A sheet of Pt3SeS5 was studied in WC, where its calculated lowest direct band-gap energy E_dir equals 1.852 eV.
Within DFT (PBEsol), a sheet of SnS2 (+4.5% biaxial strain in its plane) is found to have a hole conductivity effective mass (directional harmonic mean) of 1.838 m_e, an elastic strain energy of 39.39 meV per atom and an average in-plane stress (tensile positive) of 3.333 N/m.
tolbachite (copper(II) chloride) was studied in PBE+D3(BJ), where its theoretical density equals 3.478 g cm⁻³, its average distance from each atom to its closest neighbor equals 2.284 angstrom, its unit-cell edge length a equals 6.829 angstrom, its lattice parameter b equals 3.313 angstrom, its c lattice constant equals 6.533 angstrom and its interaxial angle β in the conventional cell equals 119.7 °. Experimentally, it has a density of 3.4 g/cm³ (monoclinic, 298 K) and a = 6.904, b = 3.3, c = 6.824 Å (298 K, powder X-ray diffraction, on the paper's own axes).
RbK2Ni2F7 (I4/mmm) was studied in PBE+U, where its largest on-site spin moment equals 1.830 Bohr magnetons.